According to r2SCAN+rVV10, Y$_{3}$InSe$_{6}$ (Cmc2$_{1}$) has a cell volume per atom of 26.5 Å^3/atom.
At the r2SCAN+U level, Cs$_{3}$MnF$_{5}$ (I4/mcm) shows a cell volume per atom of 22.8 Å^3/atom.
At the DFT-r2SCAN level, SmPtSi (I4$_{1}$md) shows a cell volume per atom of 20.8 Å^3/atom.
At the DFT-r2SCAN level, BaPd$_{2}$Si (Cmcm) shows a cell volume per atom of 22.6 Å^3/atom.
According to DFT-r2SCAN, TiPdAg$_{2}$ (P4mm) has a cell volume per atom of 16.5 Å^3/atom.
According to DFT-r2SCAN, Y$_{6}$CoGa$_{2}$ (P$\bar{6}$2m) has a cell volume per atom of 25.7 Å^3/atom.
At the DFT-r2SCAN level, La6Co3Ag (P21/m) shows a cell volume per atom of 28.0 Å^3/atom.
According to DFT-r2SCAN, Y$_{4}$Ir$_{2}$Pd (R$\bar{3}$m) has a cell volume per atom of 22.8 Å^3/atom.
According to r2SCAN+rVV10, C$_{12}$H$_{6}$F$_{4}$ (P$\bar{1}$) has a cell volume per atom of 10.2 Å^3/atom. Experimentally, it has a volume of 11.05 Å³/atom (150 K, diffraction).
According to r2SCAN+rVV10, C$_{20}$H$_{28}$N$_{2}$O$_{4}$ (P$\bar{1}$) has a cell volume per atom of 8.3 Å^3/atom.
According to r2SCAN+rVV10, Na$_{2}$Ga$_{2}$TeSe$_{3}$ (C2) has a cell volume per atom of 27.4 Å^3/atom.
According to DFT-r2SCAN, Cr$_{2}$MnPd$_{9}$ (P4/mmm) has a cell volume per atom of 14.8 Å^3/atom.